First-principles data

Experiment gives HfTiO4 (orthorhombic, Pbcn) an optical gap of 3.42 eV (film, annealed, indirect allowed transition, XPS Hf:Ti 0.38:0.62, optical absorption). According to PBE0, hafnium titanate (P2/c) has a computed max. energy gap near EF of 5.274 eV and a computed occupied-unoccupied gap of 5.274 eV.
According to LDA (VWN)+U, a two-dimensional crystal of NiClI (R3m) (1L) has a magnetic moment of 0.7 Bohr magnetons per atom.
According to DFT-r2SCAN, Tl4Al4P4SbAs3 (P3m1) has a mass density of 5.636 g/cc, a mean NN distance of 2.515 Å, an a-axis lattice constant of 8.280 Å, a lattice parameter c of 6.927 Å, an average bond length from As to its 4 closest atoms of 2.588 Å and an average bond length from Sb to its 4 closest atoms of 2.716 Å.
At the DFT (LDA) level, TiVSe2Te2 (Pm) shows a near-Fermi-level density of states (DOS, window half-width ≈ 0.2 eV) of 0.682 states/eV per atom, a spin polarisation of the electronic states near the Fermi level of 30.56 % and a maximum local spin moment of 0.796 μB.
At the SevenNet-0 (machine-learned potential) level, WMoSi4 (C2/m) shows a compression modulus of 213 GPa.
Experimentally, CdZnSe2 (alloy, F-43m) has a band gap of 2.1 eV (experimental value quoted from Adachi's 2009 compilation). According to HSE06@PBE, CdZnSe2 (Pmc21) has a computed min. direct gap of 1.711 eV.
According to r²SCAN+D3(BJ)-ATM, a sheet of ScSbTe3 (P2/m) (3 layers) has a computed band gap of 0.5 eV.
According to PW91, Li3Mg5 (Im-3m) has a near-Fermi-level density of states (DOS, window half-width ≈ 0.4 eV) of 0.353 states/eV per atom.
At the DFT (LDA) level, a two-dimensional crystal of In2TeSe (Cm) (1L) (remark: doubtful) shows an electron affinity of 4.2 eV.
At the DFT-PBEsol level, calcium nitride hydride (P-3m1) shows a formation energy per atom of -0.8 eV/atom.
At the PBE0@PBE level, a SnSi2Ge3(100) slab (I-4m2) (H-capped slab of thickness 4.1 Å) shows an electron affinity of 2.6 eV.
According to DFT (LDA), FeB-type titanium monosilicide has a near-Fermi-level density of states (DOS, window half-width ≈ 0.2 eV) of 0.294 states/eV per atom.
At the DFT-PBEsol level, an osmium substitutional on ruthenium in LiRuN (P63mc) (at a (0001) biaxial strain of +1.6% (ordered structure's axes), site fraction 1/8) shows a substitutional energy of 0.7 eV.
According to DFT-PBEsol, a HfWTe8(100) slab (P422) (13.0-Å-thick slab) has a workfunction of 4.8 eV.
According to PBE+D3(BJ), a sheet of SnGeBi4Te8 (Cm) (1 layer) (remark: doubtful) has an electron affinity of 4.8 eV.
At the DFT-PBE level, the (100) surface of Cu3SbSe4 (I-42m) (14.3 Å film) shows a workfunction of 5.0 eV.
According to DFT-PBE, alpha-germanium (remark: doubtful) has a near-Fermi-level density of states (DOS, window half-width ≈ 0.2 eV) of 0.026 states/eV per atom.
Experiment gives bulk InGaS3 (P61) a band gap of 2.73 eV (imaging spectroscopic ellipsometry). At the HSE06@PBE level, an InGaS3(010) slab (Cm) (3.8-Å-thick slab) shows a computed min. direct gap of 3.412 eV.
According to DFT-PBE, Ga2Al6SiN7 (Pm) (two solute atoms far from each other) (remark: doubtful: it includes the strain energy of another functional's geometry) has a defect–defect interaction energy (negative if attractive) of -0.973 eV.
At the DFT (LDA) level, a CsK4(010) slab (C2/m) (11.0-Å-thick slab) shows a surface energy per unit area of 0.1 J m⁻².
In the lab, CoSi2 (Fm-3m) shows a work function of 4.4 eV (approximate mid-value of reported values). According to DFT-PBE, a cobalt disilicide(11-20) slab (P-3m1) (4.2-Å-thick slab) has a workfunction of 4.6 eV.
Experiment gives Ge2Sb2Te5 (metastable rock salt, Fm-3m) a work function of 5.1 eV (film, (111) face, laser photoemission). At the DFT-PBE level, a GST(010) slab (Cm) (9.0-Å-thick slab) (remark: doubtful) shows a workfunction of 4.6 eV.
According to LAK, NaTiNBr (R3m) has a near-Fermi-level density of states (DOS, window half-width ≈ 0.4 eV) of 0.217 states/eV per atom, a spin polarisation of the electronic states near the Fermi level of 67.26 % and a maximum local spin moment of 0.828 μB.
At the PBE+D3 level, lithium aluminate (P41212) shows a computed min. direct gap of 4.757 eV.